compound & symmetry & case & measured & functional & remark & result \\
\hline
BaCuScTe$_{3}$ & Cmcm & temperature: 600, bands: hse06, carriers: holes, doping: 19 & - & strained cells' stresses (r2SCAN) & - & longitudinal modulus used as AMSET input 79 GPa \\
TaV$_{2}$Re$_{2}$ & I4/mmm & spin polarization neglected & - & DFT (r2SCAN) & - & E$_{f}$ -0.4 eV/atom \\
Sr$_{2}$CaGa$_{8}$ & Immm & - & - & DFT (r2SCAN) & - & atomic volume 23 Å³/atom \\
NdSi3O & P-3m1 & - & - & hybrid DFT (HSE06) & 4f levels left out & calculated E$_{gap}$ 1.1 eV \\
Zr8N7 & Fm-3m & spin-orbit: if heavy & - & phonons alone in r2SCAN, at 300 K & - & phonon-limited electrical resistivity at 300 K 58.37 μΩ cm; r2SCAN electron mean free path at 300 K, including any spin-orbit correction 3.1 nm \\
Ba$_{3}$WC$_{3}$ & P6$_{3}$ & - & - & hybrid DFT (HSE06) & - & calculated E$_{gap}$ 0.6 eV \\
La$_{4}$LuSc$_{2}$AlO$_{12}$ & P$\bar{1}$ & - & - & DFT (r2SCAN) & - & E$_{f}$ -3.7 eV/atom \\
CaBi$_{6}$S$_{4}$ & R$\bar{3}$m & - & - & DFT (r2SCAN) & - & crystal density 7.14 g/cm³; energy relative to competing phases 53 meV per atom; E$_{coh}$ 3.10 eV/atom; Fermi-level density of states 0.11 per eV per atom \\
MgHfS$_{3}$ & R$\bar{3}$ & - & - & r2SCAN with the gap of HSE06, with independent particles & - & extinction coefficient k of the film at 193 nm 1.21; real part of the film's complex refractive index at 193 nm 2.74 \\
RaSrCu$_{4}$O$_{8}$ & Cmmm & - & - & hybrid DFT (HSE06) & - & calculated E$_{gap}$ 2.6 eV \\
HfWO$_{5}$ & P$\bar{1}$ & - & - & r2SCANh & - & calculated smallest direct band-gap energy E$_{g}$,dir 4.36 eV; calculated E$_{g}$ (with SOC) 4.15 eV; crystal density 8.68 g/cm³; energy relative to competing phases 34 meV per atom \\
RaCu$_{2}$O$_{4}$ & Cmmm & - & - & r2SCAN+U & - & crystal density 5.96 g/cm³; energy relative to competing phases -32 meV per atom \\
Cs$_{2}$PbGe & I$\bar{4}$c2 & - & - & hybrid DFT (HSE06) & - & calculated E$_{gap}$ 1.2 eV \\
cinnabar-type HgSe & - & - & HgSe (F-43m): band gap 0.0 eV (zero-gap material) & hybrid DFT (HSE06) & - & calculated E$_{gap}$ 1.5 eV \\
MgAl2SiP4 & Cm & - & - & DFT (r2SCAN) & - & ε(0) 10 \\
Pb$_{2}$FeNbO$_{6}$ & R3 & - & Pb(Fe0.5Nb0.5)O3 (alloy): static permittivity 2000 (ceramic, 298 K, approximate value, bulk pressed pellets) & PBEsol+U & - & ε(0) 129 \\
TbFeO$_{3}$ & R3c & - & TbFeO3 (orthorhombic perovskite, Pnma): static permittivity 20.5 (single crystal, along a, 300 K, infrared reflectivity fit) & r2SCAN+U, with HSE06's ε∞ & - & ε(0) 21 \\
K$_{4}$CdGa$_{12}$Sb$_{6}$P$_{4}$ & I$\bar{4}$3m & - & - & DFT (r2SCAN) & - & crystal density 4.89 g/cm³; energy relative to competing phases 27 meV per atom; E$_{coh}$ 2.88 eV/atom \\
Sc$_{2}$O$_{2}$Te & C2/c & - & - & DFT (r2SCAN) & - & atomic volume 17 Å³/atom \\
AlWO$_{4}$ & C2/m & - & - & DFT (r2SCAN) & - & rigidity modulus 154 GPa; Young modulus 387 GPa \\
Mg$_{2}$SbN & P2/m & - & - & DFT (r2SCAN) & - & E$_{f}$ -0.6 eV/atom \\
KCoO2 & Pbca & temperature: 300 & - & Boltzmann equation in r2SCAN+U+rVV10 & - & average frequency-normalised phonon broadening at 300 K from r2SCAN+U Boltzmann transport calculations 5.70 %; κ$_{C}$/(κ$_{P}$ + κ$_{C}$) at T = 300 K (r2SCAN+U phonon BTE) 49.00 % \\
InSbSi$_{2}$Te$_{6}$ & R3 & temperature: 600, bands: hse06, carriers: holes, doping: 19 & - & perturbation theory (r2SCAN) & - & ion-clamped dielectric constant passed to AMSET 13.3 \\
YWN3 & C2/c & (22-1) surface & - & DFT (r2SCAN) & perhaps lowered by a distortion & γ$_{surf}$ 1.3 J m⁻² \\